Simulation summary

At the DFT (LDA) level, monoclinic ordered Al2Se1.5Te1.5 in P2/m shows an E_f of -0.58 eV atom⁻¹. According to DFT-PBEsol, ZrP2S6 in Fdd2 (on the lattice of TiP2S6) has an electron effective mass m* of 1.16 mₑ. Measurements on ZrB2 (P6/mmm) find a volume of 10.18 Å³/atom (diffraction). At the DFT-PBE level, AlB2-type ZrB2 shows a V/N of 10.3 Å3/atom. According to DFT (LDA), tetragonal MoAl2 in I41/amd (at 4 GPa) (remark: doubtful: the average over energy may be far from the value at the Fermi level itself, and can even change the other way) has a density of electronic states g(E) within roughly 0.4 eV on either side of the Fermi level of 0.772 states/eV per atom. According to SevenNet-l3i5 (machine-learned potential), tetragonal Ba2TiMnO6 in P4/mmm (remark: not the ground state) has a V/N of 13.0 Å3/atom. In experiments on AuSn4 (Aea2), the volume is 24.84 Å³/atom (diffraction). According to PET-OMat-S (machine-learned potential), eta-AuSn4 in Ccce has a V/N of 26.4 Å3/atom. At the revPBE level, Mg2Sc2AlGaO8 in Pm (+1.6% uniaxial strain along [100]) shows an electron effective mass m* of 0.47 mₑ. At the DFT-PBEsol level, Heusler TiRu2Al shows a mass density of 8.415 g/cm3, a mean nearest-neighbor separation of 2.609 Å, a lattice parameter a of 6.024 Å and an average distance from the Ru site to its 8 nearest neighbors of 2.609 Å. According to DFT (LDA), tetragonal ordered InP0.2As0.8 in I-4 has a V/N of 26.8 Å3/atom. According to DFT-r2SCAN, cubic ordered Sc0.25In0.75N in Pm-3m has a G_VRH of 111.8 GPa, an isotropic Young's modulus in the Voigt–Reuss–Hill (VRH) scheme of 280.9 GPa, a C11 of 301.5 GPa, a C12 of 137.1 GPa and a C44 of 137.4 GPa. According to SevenNet-l3i5 (machine-learned potential), Mo3C2Si in P63/mmc has a bulk elastic modulus of 232 GPa. According to DFT (LDA), trigonal TaWMoP3 in P3m1 (+4.5% uniaxial strain along [0001], other dimensions held) has a computed E_g of 0.00 eV. According to PBE+U, Na2MnOF4 in Cmc21 has a maximum spin magnetic moment on a single atom of 3.000 Bohr magnetons. According to DFT-PBE, orthorhombic Fe3Ni3Si2 in Pmmm (-1% biaxial strain in the (100) plane) has a maximum first-shell bond length around iron of 2.538 Å and an out-of-plane strain normal to (100) of 1.396 %. At the rev-vdW-DF2 level, trigonal WTi3Se2Te6 in P3m1 shows a density of electronic states g(E) within roughly 0.4 eV on either side of the Fermi level of 0.589 states/eV per atom. As measured, VC (Fm-3m) has a shear modulus of 157 GPa (298 K) and a Young's modulus of 430 GPa (cubic). According to DFT (LDA), rock-salt VC has a density of electronic states g(E) within roughly 0.2 eV on either side of the Fermi level of 0.567 states/eV per atom, a mean magnitude of the group velocity on the Fermi surface of 4.641 10⁵ m/s, a G_VRH of 243.6 GPa, an isotropic Young's modulus in the Voigt–Reuss–Hill (VRH) scheme of 593.1 GPa, a C11 of 749.5 GPa and a C12 of 149.8 GPa. Experimentally, unstrained SiC (R3m) has a volume of 10.33 Å³/atom (diffraction). According to PET-OMAD-S (machine-learned potential), tetragonal SiC in I-4m2 (-2% biaxial strain in the (001) plane) has a V/N of 10.4 Å3/atom. Measurements on CoFe (Pm-3m) find a saturation moment per atom of 2.5 μB (0 K). At the revPBE level, CoFe in P21/m shows a net magnetization of 2.15 μB/atom. When LaScO3 (Pnma) is measured, the band gap is 6.0 eV (onset of optical conductivity). According to revTPSS, rhombohedral LaScO3 in R-3c has a computed minimum vertical band gap of 4.162 eV. According to GW (G0W0 from PBEsol), tetragonal BiYO2Te in I4mm (+2.4% uniaxial strain along [100]) has a computed E_g of 1.25 eV. At the DFT-PBE level, a two-dimensional structure of VTe2 (on the lattice of TaTe2) (remark: doubtful) shows a density of electronic states g(E) within roughly 0.2 eV on either side of the Fermi level of 0.664 states/eV per atom and a spin polarization P close to the Fermi level of 63.17 %. At the DFT-r2SCAN level, monoclinic La2Lu2N3F3 in Pm (-1% biaxial strain in the (001) plane) shows a maximum first-shell bond length around lanthanum of 2.748 Å and an out-of-plane strain normal to (001) of 1.040 %. As measured, PtSi (MnP type, Pnma) has a density of 12.4 g/cm³. According to DFT-PBE, PtSi in Fm-3m has a mass density of 11.49 g/cm3, a mean nearest-neighbor separation of 2.526 Å, a lattice parameter a of 5.053 Å and a shortest interatomic distance involving Pt of 2.526 Å. At the vdW-DF-C09 level, monoclinic NaAgO2 in C2/m (remark: without LO-TO splitting) shows a top zone-centre optical mode of 558 cm^-1. In experiments on ZrSi (Cmcm), the volume is 17.49 Å³/atom (diffraction). According to DFT-PBEsol, orthorhombic ZrSi in Cmcm has a V/N of 20.1 Å3/atom. According to DFT-r2SCAN, ZrMn2 Laves phase has a density of electronic states g(E) within roughly 0.4 eV on either side of the Fermi level of 0.868 states/eV per atom, a spin polarization P close to the Fermi level of 16.44 % and a maximum spin magnetic moment on a single atom of 2.270 Bohr magnetons. At the SevenNet-l3i5 (machine-learned potential) level, tetragonal SrH2GeO4 in I-42d shows an E_f of -1.84 eV atom⁻¹. According to RPBE, monoclinic MgSiO3 in C2/m has an electron effective mass m* of 0.45 mₑ. According to DFT-PBE, trigonal HfZr2Si3C6 in P31m has a mass density of 5.336 g/cm3, a mean nearest-neighbor separation of 1.961 Å, a lattice parameter a of 5.858 Å, a c-axis length of 5.416 Å and an average distance from the Zr site to its 4 nearest neighbors of 2.149 Å. According to DFT-PBE, tetragonal K2IrMoO6 in P4/mmm has a mass density of 6.255 g/cm3, a mean nearest-neighbor separation of 2.109 Å, a lattice parameter a of 3.962 Å, a c-axis length of 7.820 Å and an average distance from the Ir site to its 6 nearest neighbors of 1.992 Å. As measured, MnGeO3 (orthorhombic, Pbca) at ambient pressure has an ordered moment of 4.37 μB (for Mn, 1.1 K, Mn I site). According to PBEsol+U, rhombohedral MnGeO3 in R3c (at 10 GPa) (remark: not the ground state) has a maximum spin magnetic moment on a single atom of 4.623 Bohr magnetons. At the DFT-PBEsol level, monoclinic CuZn3O4 in Cm shows a V/N of 11.7 Å3/atom.